| Compound | Symmetry | Theory | Elastic shear modulus [GPa] | Elastic modulus (E) [GPa] | observed |
|---|---|---|---|---|---|
| CaMg2Sc2O6 | Cmcm | r²SCAN | 95 | 238 | - |
| gadolinium molybdate (Gd2Mo3O12) | C2/c | r²SCAN | 29 | 78 | - |
| Ta2AlC MAX phase | - | PBEsol | 131 | 323 | shear modulus 121 GPa (211 MAX phase), Young's modulus 292 GPa (polycrystal, experiment) |
| Mg3Pt4Al | P4/mmm | r²SCAN | 64 | 168 | - |
| Magnéli phase Ti7O13 | - | r²SCAN+U | 93 | 242 | - |
| Mn5GeSi2 | Amm2 | r²SCAN+rVV10 | 83 | 209 | - |
| Mg4VO5 | I4/m | r²SCAN+U | 129 | 309 | - |
| SrMnGe2O6 | C2/c | r²SCAN+U+rVV10 | 49 | 128 | - |
| Rb4SiTe4 | P42/nmc | r²SCAN+rVV10 | 6 | 16 | - |
| cubic potassium aluminate | - | r²SCAN+rVV10 | 41 | 108 | - |
| RbDyMgSe3 | Cmcm | r²SCAN+rVV10 | 17 | 42 | - |
| K2Tc3S6 | C2/c | r²SCAN+rVV10 | 23 | 58 | - |
| Sr2Pt7Al12 | P-6 | r²SCAN | 48 | 129 | - |
| PtW7Se16 | P1 | r²SCAN+rVV10 | 31 | 76 | - |
| bismuth stannate (Bi2Sn2O7) | Cc | r²SCAN | 61 | 156 | - |
| V2Ru3Be | P-3m1 | r²SCAN | 128 | 331 | - |
| Ba6Mn5O16 | Cmce | r²SCAN+U | 49 | 127 | - |
| Hf2CoAl3 | P63/mmc | r²SCAN | 105 | 252 | - |
| AgAlCr4Se8 | F-43m | r²SCAN | 31 | 81 | - |
| Co8Rh15VS32 | R-3m | r²SCAN | 47 | 123 | - |
| Ag8Ir(BC4N4)7(CN)4 | P1 | r²SCAN | 3 | 7 | - |
| Mn4Al11 | P-1 | r²SCAN | 79 | 184 | - |
| Hf3Zr2N4 | C2/m | PBEsol | 125 | 317 | - |
| RuGe63 | P-43m | r²SCAN | 54 | 130 | - |
| face-centered cubic zirconium | - | r²SCAN | 33 | 89 | Zr (P63/mmc): shear modulus 36 GPa (polycrystal, 298 K, arc-melted sponge Zr, dynamic), Young's modulus 95 GPa (298 K, commercial purity, typical value) |
| Cs4CdAs14 | P21/c | r²SCAN+rVV10 | 6 | 17 | - |
| LaAgZnAs2 | P3m1 | r²SCAN+rVV10 | 14 | 39 | - |
| ScMo | P4/nmm | r²SCAN | 55 | 139 | - |
| Ni5Ge | Cmme | r²SCAN | 81 | 216 | - |
| Li4GaF7 | P-1 | r²SCAN+rVV10 | 33 | 82 | - |
| Zr5As2Te4 | C2/m | r²SCAN | 41 | 105 | - |
| Ba5ScO6 | C2/m | r²SCAN | 42 | 108 | - |